Computed values

With DFT (PBE), we obtain for Y2BiO2 (I4/mmm) a cell length a of 3.888 Å and a unit-cell edge length c of 13.58 Å. In the lab, it shows a = 3.873, c = 13.264 Å (ThCr2Si2 type, polycrystal, nominal O content x = 1.6, excess interstitial O, powder XRD Rietveld). Calculations on a (11-20)-oriented slab of CCaFKO3 (about 8 Å thick) with DFT (PBEsol) yield an ionization potential of 5.76 eV. With PBE+D3, we obtain for Ag3CuI4 (P-43m, No. 215) an electron effective mass of 0.16 mₑ. With r2SCAN meta-GGA, we obtain for an atomically thin sheet of PtSe6SnZr an ionization potential of 6.08 eV. With PET-OMat-S (machine-learned potential), we obtain for rock-salt PbTe (Fm-3m, No. 225) a heat of formation of -0.41 eV/atom. In the lab, PbTe (Fm-3m) shows a formation enthalpy of -0.355 eV/atom (cubic, 298 K). With DFT (PBE), we obtain for an AlAsBiIn(11-20) slab (R3m, No. 160) (6.7 Å film) an E_vac − E_CBM of 4.41 eV. Calculations on Ge2NiPd (Pmn2_1, No. 31) with DFT (PBEsol) yield a volume of 14.5 Å³ per atom. With DFT-LDA, we obtain for O2Sn (P3_221, No. 154) a volume of 15.4 Å³ per atom. Experiment gives O2Sn (P42/mnm) a volume of 11.91 Å³/atom (diffraction). Calculations on GeHfO8Sn2 (P-1, No. 2) with DFT-LDA yield a heat of formation of -2.49 eV/atom. Calculations on Cd4Se3Te (Pmm2, No. 25) with Stillinger-Weber (force field) yield a volume of 29.2 Å³ per atom. With DFT (PBE), we obtain for a neutral vacancy on the Tl sublattice in BiRbTl2 (I4/mmm, No. 139) (under -0.8% of biaxial strain in the (001) plane, 32-atom cell, from the pure elements) an energy of formation of 0.16 eV. With rev-vdW-DF2, we obtain for a Ca2Sn(001) slab (Pnma, No. 62) (19.2 Å film) (remark: doubtful: it includes the strain energy of another functional's geometry) a surface energy γ of 1.06 J m⁻². Calculations on a neutral Al self-interstitial in dhcp Al (P6_3/mmc, No. 194) (48-atom cell) with DFT (PBE) (remark: doubtful) yield a density of states within about 0.4 eV of the Fermi energy of 0.442 states/eV per atom. Calculations on a sheet of W2MoS6 (Cm) (3 layers) with PBE+D3(BJ) yield a nearest-neighbor distance averaged over all atoms of 2.404 Å, a thickness excluding van der Waals radii of 15.23 Å and a mean interlayer distance of 6.042 Å. With r2SCAN meta-GGA, we obtain for a neutral As vacancy in Sb2AsS2 (C2/m) (30-atom cell, from the pure elements) an energy of formation of 1.63 eV. With DFT (PBEsol), we obtain for a CoNbSn(110) slab (F-43m, No. 216) (6.2 Å film) a nearest-neighbor distance averaged over all atoms of 2.488 Å, a slab thickness d between the centres of the outermost atoms of 4.477 Å and a smallest interatomic separation of 2.404 Å. Calculations on Hf substituting for Ta (site 2 of 2) in Ta4NbC5 (R-3m) (25% Hf) with DFT (PBEsol) yield a density of states within about 0.4 eV of the Fermi energy of 0.284 states/eV per atom. With DFT (PBEsol), we obtain for GeSi3 (C2/m, No. 12) a calculated band gap of 0.42 eV. Calculations on a Ga-for-In substitution (next to 3 As and 1 Sb) in CuPt-ordered AsIn2Sb (R3m, No. 160) (1 in 14) with DFT (PBE) yield a density of states within about 0.4 eV of the Fermi energy of 0.048 states/eV per atom. With DFT (PBEsol), we obtain for an E-phase NiSiTi(100) slab (6.1 Å film) a nearest-neighbor distance averaged over all atoms of 2.333 Å, a slab thickness d between the centres of the outermost atoms of 5.713 Å and a smallest interatomic separation of 2.212 Å. With DFT (PBEsol), we obtain for GeO6Pb2Zr (I4mm, No. 107) a cell length a of 5.628 Å and a unit-cell edge length c of 7.975 Å. Calculations on an InO3Sc(11-20) slab (R3c, No. 161) (10.8 Å film) with DFT (PBE) yield a calculated band gap of 2.17 eV. Calculations on GeIrMn2 (F-43m, No. 216) with PET-OMat-S (machine-learned potential) yield a heat of formation of -0.19 eV/atom. Calculations on an AlCSiTa(11-20) slab (R3m, No. 160) (6.1 Å film) with r2SCAN meta-GGA yield a workfunction of 4.11 eV. With r2SCAN meta-GGA, we obtain for HfN2Nb (P-3m1, No. 164) a density of states within about 0.2 eV of the Fermi energy of 0.237 states/eV per atom. Calculations on Mo2N3Zr (Cmc2_1, No. 36) with PET-MAD-S 1.6 (machine-learned potential) yield a heat of formation of -0.89 eV/atom. With DFT-LDA, we obtain for rock-salt HfN a volume of 11.1 Å³ per atom. In the lab, HfN (Fm-3m) shows a volume of 11.53 Å³/atom (diffraction). With r2SCAN meta-GGA, we obtain for Ca3MgTe8 (R-3, No. 148) (remark: doubtful) a hole eff. mass (directional harmonic avg.) of 1.323 mₑ. With DFT (PBEsol), we obtain for Al5AsSb4 (R3m, No. 160) a cell length a of 4.297 Å and a unit-cell edge length c of 52.58 Å. With PBE+D3(BJ), we obtain for Se7Ta2TeW2 (P3m1, No. 156) a density of states within about 0.4 eV of the Fermi energy of 0.370 states/eV per atom. With DFT (PBEsol), we obtain for a C14 Al2Hf(10-10) slab (P6_3/mmc, No. 194) (13.6 Å film) a calculated band gap of 0.00 eV. Calculations on the (010) surface of PdNiGeSi (Pmc21) (6.1 Å film) with DFT (PBEsol) yield a density of states within about 0.2 eV of the Fermi energy of 0.540 states/eV per atom.